DFT results

crystal & space group & case & method & remark & result & observed \\
\hline
Al$_2$LaPd$_2$ & P4/nmm & +1.5% biaxial strain in (001), no Poisson relaxation & PET-OMAD-S (machine-learned potential) & - & E$_{strained}$ − E$_{unstrained}$ 5.176 meV per atom; ⟨σ$_∥$⟩ (tension positive) 2.768 GPa & - \\
C$_8$H$_{26}$Al$_2$N$_4$ & P$\bar{1}$ & +2% biaxial strain in (001), no Poisson relaxation & r2SCAN+D3(BJ)-ATM & - & harmonic average of the effective mass of holes over crystal directions 3.217 m_0; E$_{strained}$ − E$_{unstrained}$ 0.414 meV per atom; ⟨σ$_∥$⟩ (tension positive) 0.374 GPa & - \\
HfO$_4$W & I4$_1$md & - & r2SCAN meta-GGA & - & calculated electronic band gap 0.00 eV & - \\
C7H8N4O & P21 & - & rev-vdW-DF2 & - & calculated electronic band gap 3.39 eV & - \\
CN$_3$Ti$_2$V$_2$ & Cmmm & +3.6% [001] uniaxial strain & AM05 & - & DOS within ~0.2 eV of E$_F$ 0.493 states/eV per atom & - \\
TaMoPt8 & Cmmm & - & DFT-LDA & doubtful: the average over energy may be far from the value at the Fermi level itself, and can even change the other way & DOS within ~0.2 eV of E$_F$ 1.081 states/eV per atom & - \\
bronze-phase O$_2$Ti & - & shear strain of +4.5% between the [001] and [010] directions & DFT (PBEsol) & - & electron band mass 2.02 m_0 & unstrained O2Ti (anatase, I41/amd): electron mass = 1 m_e (smallest effective mass, slightly oxygen-deficient) \\
AgAlSe$_2$ & I4/mcm & at the lattice parameters of NaAlSe$_2$ & HSE06 hybrid DFT & doubtful & calculated E$_g$ (direct) 1.402 eV & unstrained AgAlSe2 (I-42d): band gap = 2.55 eV \\
Ca$_2$CdCuO$_4$ & Cmmm & - & r2SCAN meta-GGA & - & lattice parameter a 6.256 Å; unit cell dimension b 8.067 Å; unit cell dimension c 4.119 Å; calculated density 5.114 g/cc; avg. NN distance r$_{NN}$ 2.104 Å & - \\
CoCu$_4$S$_7$Si$_2$ & C2 & - & WC & not the ground state; doubtful: it includes the strain energy of another functional's geometry & heat of formation -0.44 eV per atom & - \\
BiCaO$_6$RaSc & F$\bar{4}$3m & - & DFT (PBEsol) & - & volume 14.3 Å^3/atom & - \\
SrAg3 & R-3m & - & DFT (PBEsol) & without LO-TO splitting & highest phonon wavenumber at q = 0 (without LO–TO splitting) 167 cm⁻¹ & - \\
Fe2PtNi5 & Cmmm & +1.5% biaxial strain in the (001) plane & CHGNet 0.3.0 (machine-learned potential) & - & volume 11.7 Å^3/atom & - \\
KNaPRb & P6$_3$mc & - & r2SCAN meta-GGA & - & volume 32.1 Å^3/atom & - \\
Ge$_2$TiV$_2$ & P4/mbm & - & r2SCAN meta-GGA & - & DOS within ~0.2 eV of E$_F$ 0.402 states/eV per atom & - \\
CGe$_4$SiSn$_4$ & P1 & 1 GPa & r2SCAN meta-GGA & - & lattice parameter a 5.759 Å; unit cell dimension b 6.957 Å; unit cell dimension c 7.033 Å; calculated density 5.671 g/cc; avg. NN distance r$_{NN}$ 2.296 Å; minimum first-shell distance around C 1.893 Å & - \\
MoPd & Pmma & (100) biaxial strain, ε = +3% & EAM (force field) & - & volume 17.0 Å^3/atom & - \\
Mo$_2$O$_4$Zn & Fd$\bar{3}$m & -0.75% [110] uniaxial strain & WC & - & DOS within ~0.4 eV of E$_F$ 0.507 states/eV per atom & - \\
Cu$_2$Rh$_5$ & Immm & -1.2% [001] uniaxial strain & r2SCAN meta-GGA & - & lattice parameter a 2.686 Å; unit cell dimension b 3.753 Å; unit cell dimension c 18.24 Å; calculated density 11.59 g/cc; avg. NN distance r$_{NN}$ 2.594 Å; minimum first-shell distance around Rh 2.591 Å & - \\
GaMn$_2$S$_8$V$_3$ & R$\bar{3}$m & - & DFT (PBEsol) & not the ground state & lowest zone-center optical phonon frequency (negative if imaginary) -193.9 cm⁻¹ & - \\
MgMoN$_2$ & P6$_3$mc & - & SCAN & - & electron band mass 0.56 m_0 & - \\
AlLaO$_5$Si & C2/c & - & r2SCAN meta-GGA & - & heat of formation -3.46 eV per atom & - \\
CdSe$_2$TeZn$_2$ & P3m1 & - & SevenNet-l3i5 (machine-learned potential) & - & lowest zone-center optical phonon frequency (negative if imaginary) 23.37 cm⁻¹ & - \\
VPtS3Se & P3m1 & spins alternating (10-10) planes & r2SCAN+D3(BJ) & - & calculated density 6.087 g/cc; avg. NN distance r$_{NN}$ 2.391 Å & - \\
PbSr$_4$Te$_5$ & I4/mmm & - & SevenNet-l3i5 (machine-learned potential) & - & compression modulus 32 GPa & - \\
Ca$_2$CdO$_3$ & Immm & at the lattice parameters of Ca$_2$MgO$_3$ & HSE06+BSE & - & refractive index n at 589 nm with electron-hole interaction 2.144 & - \\
S$_2$Se$_2$VZr & P$\bar{3}$m1 & - & r2SCAN meta-GGA & doubtful: it includes the strain energy of another functional's geometry & heat of formation -1.28 eV per atom & - \\
half-Heusler NiSbY & - & (001) biaxial strain, ε = +0.8% & r2SCAN meta-GGA & doubtful & electron band mass 0.78 m_0 & - \\
Ni$_2$Si$_2$Ta & I4/mmm & - & WC & - & DOS within ~0.2 eV of E$_F$ 0.499 states/eV per atom & - \\
C$_{18}$H$_4$I$_4$N$_4$S$_4$ & P$\bar{1}$ & 2 GPa & rVV10 & doubtful: the cell isn't fully relaxed & electron band mass 1.08 m_0 & - \\
B$_4$N$_5$Sb & I$\bar{4}$ & - & rVV10 & - & electron band mass 0.61 m_0 & - \\
AgO$_6$OsTa & P312 & +2% biaxial strain in (0001), no Poisson relaxation & r2SCAN meta-GGA & - & DOS within ~0.2 eV of E$_F$ 0.249 states/eV per atom; degree of spin polarisation around E$_F$ 99.74 %; largest local magnetic moment (spin contribution) 1.598 Bohr magnetons; E$_{strained}$ − E$_{unstrained}$ 9.652 meV per atom; ⟨σ$_∥$⟩ (tension positive) 6.437 GPa & - \\